At the DFT-r2SCAN level, GaNbO2 (P21/m) shows an energy of formation of -1.89 eV/atom.

At the r2SCAN+rVV10 level, In2CrTe6 (P1) shows an energy of formation of -0.30 eV/atom.

At the DFT-r2SCAN level, CeAgSe2 (I41md) shows a net moment of 0.00 μB/atom.

According to r2SCAN+rVV10, AgBiO4Ru (P-1) has an energy of formation of -0.99 eV/atom.

According to DFT-HSE06, C4N5S3 (P-1) has a calculated least direct gap of 1.19 eV.

According to DFT-HSE06, NaAg2Fe5S9 (P21) has a calculated least direct gap of 1.63 eV.

According to DFT-r2SCAN, CoFeLiMg2S5 (C2) has a net moment of 0.20 μB/atom.

According to DFT-r2SCAN, Ga2V2S5 (P-3m1) has a largest atomic moment of 2.30 μB, a magnetisation of 0.00 T and a lead of parallel spins over the best other order of -128 meV per magnetic atom.

According to DFT-r2SCAN, the (210) surface of RaGeF6 (F-43m) has a surface energy of 0.40 J/m2.

At the r2SCAN+rVV10 level, LaAuS (Cmce) shows an energy of formation of -1.71 eV/atom.

According to DFT-r2SCAN, In2SrTe6W (P-3m1) (remark: the magnetic order is undecided) has a net moment of 0.20 μB/atom.

At the DFT-r2SCAN level, the (2-1-13) surface of LaMoN3 (R-3) (remark: perhaps lowered by a distortion) shows a surface energy of 0.60 J/m2.

At the DFT-r2SCAN level, Mg2N3Nb (Ama2) shows a density of 3.16 g/cm³, an energy above competing phases of 175 meV/atom and a cohesive energy of 5.10 eV/atom.

According to r2SCAN+U, Ru2O5 (C2/c) has a largest atomic moment of 1.26 μB, a magnetisation of 0.00 T and a lead of parallel spins over the best other order of -299 meV per magnetic atom.

At the r2SCAN+rVV10 level, GeSe4Ta (C2/m) shows a net moment of 0.00 μB/atom.

At the DFT-r2SCAN level, As6B16Cr3V33 (C2) shows a density of 6.48 g/cm³, an energy above competing phases of 21 meV/atom, a cohesive energy of 5.58 eV/atom and a states at Fermi level of 0.36 per eV per atom.

At the DFT-HSE06 level, O6Ru2Sr (P-31m) shows a calculated least direct gap of 2.48 eV. Experiment gives it a band gap of 0.4 eV (single crystal, 10 K, Ru L3 RIXS).

At the DFT-r2SCAN level, the (010) surface of B3NO3 (Cm) shows a surface energy of 1.37 J/m2.

At the DFT-HSE06 level, AlGaInMnO6 (P3m1) shows a calculated band gap of 2.16 eV.

At the DFT-r2SCAN level, Cu2LaO4 (C2/c) shows a density of 6.51 g/cm³ and an energy above competing phases of -13 meV/atom.

At the r2SCAN+U level, AlBO5V (P-1) (remark: the magnetic order is undecided) shows a net moment of 0.00 μB/atom.

According to DFT-r2SCAN, MnS4Sc2 (Imma) has a shear modulus of 22 GPa and a Young's modulus of 60 GPa.

At the r2SCAN+U level, pyrochlore Mn2O7Y2 shows an energy of formation of -2.91 eV/atom.

According to DFT-r2SCAN, AlHf2Mn3 (P63/mmc) (spin-paired calculation) has a density of 10.53 g/cm³, a cohesive energy of 4.46 eV/atom and a states at Fermi level of 0.549 per eV per atom.

At the r2SCAN+rVV10 level, B2F4S (C2) shows a net moment of 0.00 μB/atom.

At the r2SCAN+rVV10 level, the (0001) surface of BaCl2 (R-3m) shows a surface energy of 0.24 J/m2.

According to r2SCAN+U, O3TiZr (C2) has an energy of formation of -3.24 eV/atom.

According to DFT-r2SCAN, LiMgN8Sc5V2 (P31m) (spin-paired calculation) has a calculated band gap of 0.11 eV.

According to DFT-r2SCAN, GeSe3Tl (Cc) has an energy of formation of -0.34 eV/atom.

According to DFT-r2SCAN, O4RuW (P21) has a net moment of 0.00 μB/atom.

According to DFT-r2SCAN, ZnAu2SiS4 (I-4) has an energy of formation of -0.42 eV/atom.

According to r2SCAN+rVV10, S5Y3 (P2) has a volume of 21.5 Å³/atom.